Computed values

| Crystal | Symmetry | Case | Method | Remark | Volume [Å³/atom] | lab value |
|---|---|---|---|---|---|---|
| Ca2MgF6 | Immm | - | PBE+D3(BJ) | - | 13 | - |
| CuS | P42/mmc | - | r2SCAN | - | 18 | CuS (P63/mmc): volume 17.01 Å³/atom (diffraction) |
| Mo4S3Se5 | P3m1 | P3m1 order with 30% unlike pairs | GFN1-xTB (tight binding) | doubtful: it relaxed to a cell whose proportions differ from the given one's by over 8% | 19 | - |
| SnSiO4 | P2 | - | MACE-MPA-0 (machine-learned potential) | - | 15 | - |
| TiTaAl4 | F222 | - | EAM (force field) | - | 18 | - |
| InAlO3 | P63/mmc | +2% biaxial strain parallel to (0001) | r2SCAN | - | 11 | - |
| Cu2InGaO4 | P-3m1 | - | PBE | - | 13 | - |
| rock-salt scandium(III) nitride | Fm-3m | -0.75% biaxial strain parallel to (001) | SCAN | - | 11 | unstrained ScN (Fm-3m): volume 11.39 Å³/atom (diffraction) |
| InGa2PAs2 | P3m1 | uniaxial [11-20] strain of +3% | PBE | - | 25 | - |
| diantimony trisulfide | R-3m | - | PBE+D3(BJ) | - | 24 | Sb2S3 (Pnma): volume 24.16 Å³/atom (diffraction) |
| Zn3Si2GeN6 | P31m | uniaxial [11-20] strain of +1.6% | PBE | - | 11 | - |
| HfTi3O8 | Immm | - | PET-OMat-S (machine-learned potential) | - | 11 | - |
| IrCoSi2 | P21 | -1.2% uniaxial strain along [001] | PBE | - | 12 | - |
| CsKHCl | P4mm | uniaxial [001] strain of +2.4% | optB88-vdW | - | 34 | - |
| ScNbMo2Fe2 | Imm2 | +0.5% uniaxial strain along [010] | PBE | - | 15 | - |
| C3Si2 | R3m | +1.5% biaxial strain in the (0001) plane | PET-OMAD-S (machine-learned potential) | - | 10 | - |
| Zn3SeTe2 | C222 | - | Stillinger-Weber (force field) | doubtful: it relaxed to a cell whose proportions differ from the given one's by over 8% | 25 | - |
| ZrTa3Si4 | Cmc21 | - | PBEsol | - | 16 | - |
| Na2Be3S4 | P-6m2 | +2.4% biaxial strain parallel to (0001) | PBEsol | - | 21 | - |
| Sn3Ge3Si2 | P3m1 | -0.5% biaxial strain parallel to (11-20) | PBEsol | - | 26 | - |
| CdGa2Bi2 | Cmmm | - | PBE+D3(BJ) | - | 26 | - |
| MgCd3Te4 | P3m1 | - | MACE-MPA-0 (machine-learned potential) | - | 36 | - |
| zinc(II) sulfate | F-43m | P = 1.5 GPa | PET-OMat-S (machine-learned potential) | - | 20 | ZnSO4 (Pnma) at ambient pressure: volume 11.48 Å³/atom (diffraction) |
| Gd2Tl15Ge2 | R-3m | - | PBE+U | - | 33 | - |
| Sn2ZrTiO6 | P4mm | P = 4 GPa | PBE | - | 14 | - |
| MgAgZn2 | Fm-3m | P = 8 GPa | PET-MAD-S 1.6 (machine-learned potential) | - | 15 | - |
| BaSrTiZrO6 | F-43m | -2.4% biaxial strain parallel to (001) | CHGNet 0.3.0 (machine-learned potential) | - | 13 | - |
| CdZn3Te4 | Cm | - | PET-OMat-S (machine-learned potential) | - | 31 | - |
| BiPO4 | Cmcm | - | r2SCAN | - | 13 | BiPO4 (P21/m): volume 13.44 Å³/atom (diffraction) |
| B2 ScRu | Pm-3m | P = 16 GPa | PBE | - | 15 | ScRu (Pm-3m) at ambient pressure: volume 16.43 Å³/atom (diffraction) |
| PtNiCu4Ga4 | P4mm | - | PW91 | - | 14 | - |
| Zr5S2Se8 | P-3m1 | - | optB88-vdW | - | 25 | - |